Simulation summary

Compound; Space group; Method; Volume per atom [Å³ per atom]; lab value
B20 NiSi; P213; DFT-PBE; 11.6; NiSi (Pnma): volume = 12.09 Å³/atom (diffraction)